Computed values

r2SCAN run on tetragonal IrNbTa2 [P4/mmm] finished: mean atomic volume = 16.8 A^3/atom
r2SCAN run on trigonal Ga5InAs6 [P31m] finished: mean atomic volume = 23.6 A^3/atom
r2SCAN run on rock-salt TiC [Fm-3m], +0.75% uniaxial strain along [001] finished: mean atomic volume = 10.2 A^3/atom; vs expt.: unstrained TiC (Fm-3m): volume = 10.13 Å³/atom (diffraction)
LDA run on trigonal Ga3Pd2 [P-3m1] finished: mean atomic volume = 15.7 A^3/atom
PET-OMat-S (machine-learned potential) run on orthorhombic WBi2O6 [Aea2], at 8 GPa finished: mean atomic volume = 13.2 A^3/atom; vs expt.: WBi2O6 (Pca21) at ambient pressure: volume = 13.53 Å³/atom (296 K, diffraction)
SCAN+rVV10 run on tetragonal ordered Ta0.5Nb0.5W0.5Mo0.5 [P4mm] finished: mean atomic volume = 16.4 A^3/atom
PBEsol run on monoclinic Be2MgSeS2 [Cc] finished: mean atomic volume = 17.6 A^3/atom
r2SCAN run on orthorhombic NbTi2HfN4 [Pmm2] finished: mean atomic volume = 10.4 A^3/atom
SCAN run on hexagonal FeB [P-6m2], +0.75% biaxial strain in the (11-20) plane finished: mean atomic volume = 8.1 A^3/atom; vs expt.: unstrained FeB (Pnma): volume = 8.23 Å³/atom (300 K, diffraction)
OFR2 run on tetragonal In3AuAs2Te2 [P-4m2], at 2 GPa finished: mean atomic volume = 29.3 A^3/atom
r2SCAN run on Li2TlAlSe4 [I-4] finished: mean atomic volume = 25.2 A^3/atom
r2SCAN run on InGaPAs [Pm] finished: mean atomic volume = 24.2 A^3/atom
PET-OMat-S (machine-learned potential) run on γ-GeSi2N4 finished: mean atomic volume = 9.0 A^3/atom
MACE-MPA-0 (machine-learned potential) run on Sn4PbSe5 [I4/m] finished: mean atomic volume = 28.2 A^3/atom
optPBE-vdW run on A15 RhNb3 finished: mean atomic volume = 17.3 A^3/atom; vs expt.: volume = 16.73 Å³/atom (diffraction)
rVV10 run on monoclinic GeIBr2 [C2/m], at 2 GPa finished: mean atomic volume = 32.7 A^3/atom
MACE-MPA-0 (machine-learned potential) run on tetragonal Si2C3 [I-4m2] finished: mean atomic volume = 9.6 A^3/atom
r2SCAN run on cubic GaMo6Ge [Pm-3] finished: mean atomic volume = 15.1 A^3/atom
spline MEAM (force field) run on open-framework Si (Si24) [Cmcm] finished: mean atomic volume = 21.0 A^3/atom; vs expt.: Si (Fd-3m): volume = 20.02 Å³/atom (298 K, diffraction)
r2SCAN+SOC run on hexagonal RhCaP [P6_3/mmc] finished: mean atomic volume = 19.5 A^3/atom
SCAN+rVV10 run on trigonal ordered GaP0.75As0.25 [P3m1], -1% biaxial strain in the (11-20) plane finished: mean atomic volume = 20.4 A^3/atom
PET-OMat-S (machine-learned potential) run on Ga2Al2N3P [P3m1] finished: mean atomic volume = 13.0 A^3/atom
rMS-RPBEl run on monoclinic ordered TlSi0.25Ge0.75P [Cm] finished: mean atomic volume = 26.1 A^3/atom
SevenNet-l3i5 (machine-learned potential) run on LaTeSe2O [P4/nmm] finished: mean atomic volume = 24.3 A^3/atom
vdW-DF3-opt1 run on trigonal AlSiCN [P3m1], +3% biaxial strain in the (11-20) plane finished: mean atomic volume = 11.0 A^3/atom
Stillinger-Weber (force field) run on rhombohedral ordered HgSe0.75Te0.25 [R3m], +2.4% biaxial strain in the (11-20) plane finished: mean atomic volume = 30.1 A^3/atom
r2SCAN-L run on tetragonal ZnPt3VNb [I4/mmm] finished: mean atomic volume = 15.1 A^3/atom
SCAN run on tetragonal PtRh2LaB [P4/mmm] finished: mean atomic volume = 15.7 A^3/atom
r2SCAN run on monoclinic ordered BaSn0.5Ge0.5O3 [P2_1] finished: mean atomic volume = 17.8 A^3/atom
PBEsol run on tetragonal ordered Hf0.25Zr0.5Ti0.25O2 [P-42m], -0.5% biaxial strain in the (100) plane finished: mean atomic volume = 10.6 A^3/atom
r2SCAN run on cubic GaRe3 [Fm-3m] finished: mean atomic volume = 14.5 A^3/atom
rVV10 run on triclinic Hf3Se2S3Te [P1] finished: mean atomic volume = 25.6 A^3/atom